Calculated properties

r²SCANh gives tetragonal Y7RhV8O32 [I-4] an atomic volume of 11.6 Å3/atom.

r2SCAN gives olivine-type CaMgGeO4 an atomic volume of 12.8 Å3/atom.

r2SCAN predicts that orthorhombic SrSnO3 [Pnma] has an atomic volume of 13.2 Å3/atom. When SrSnO3 (Pnma) is measured, the volume is 13.07 Å³/atom (diffraction).

r2SCAN gives hexagonal Sc2Cu17 [P6_3/mmc] an atomic volume of 12.9 Å3/atom.